{"formula": "Hf2CN", "sg": "P63/mmc", "xc": "MACE-MPA-0 (machine-learned potential)", "volume [Å³/atom]": 12.0}
{"formula": "germanium ditelluride (GeTe₂)", "sg": "Pbcn", "xc": "PBEsol", "volume [Å³/atom]": 28.8}
{"formula": "TiSTe", "sg": "P-6m2", "case": "at 6 GPa", "xc": "LDA", "volume [Å³/atom]": 18.8}
{"formula": "Nb₄Rh₄Sn₃Sb", "sg": "P4̄3m", "xc": "MACE-MPA-0 (machine-learned potential)", "volume [Å³/atom]": 19.9}
{"formula": "InGaSb₂O₈", "sg": "P1̄", "xc": "r2SCAN", "volume [Å³/atom]": 11.5}
{"formula": "YIn2BiSeS3", "sg": "Pm", "xc": "r2SCAN+rVV10", "volume [Å³/atom]": 26.6}
{"formula": "GaAl₄As₃P₂", "sg": "R3m", "xc": "PET-OMAD-S (machine-learned potential)", "volume [Å³/atom]": 21.8}
{"formula": "silver ferrite (AgFeO₂)", "sg": "I4̄2d", "xc": "HISS", "volume [Å³/atom]": 13.9, "lab value": "AgFeO2 (R-3m): volume = 12.39 Å³/atom (diffraction)"}
{"formula": "V₃W", "sg": "P4/mmm", "xc": "PBEsol", "volume [Å³/atom]": 13.6}
{"formula": "ZrRuGa", "sg": "P-62m", "xc": "r2SCAN", "volume [Å³/atom]": 16.5}
{"formula": "CN", "sg": "Pnnm", "case": "-0.5% biaxial strain in the (010) plane", "xc": "PBEsol", "volume [Å³/atom]": 6.1}
{"formula": "Y₂GeS", "sg": "R3̄m", "xc": "HSEsol", "volume [Å³/atom]": 22.8}
{"formula": "Mg₂GeSe₄", "sg": "I4̄2m", "xc": "HSE06", "volume [Å³/atom]": 27.9}
{"formula": "TaS2", "sg": "Cm", "xc": "HSE06+D3(BJ)", "volume [Å³/atom]": 18.2, "lab value": "TaS2 (Fmm2): volume = 35.06 Å³/atom (diffraction)"}
{"formula": "In₂TaNbO₈", "sg": "P2", "case": "under biaxial strain of +1.5% in the (010) plane", "xc": "r2SCAN+D3(BJ)", "volume [Å³/atom]": 12.2}
{"formula": "Al₂RuCu", "sg": "Fm3̄m", "xc": "r2SCAN+rVV10", "volume [Å³/atom]": 13.0}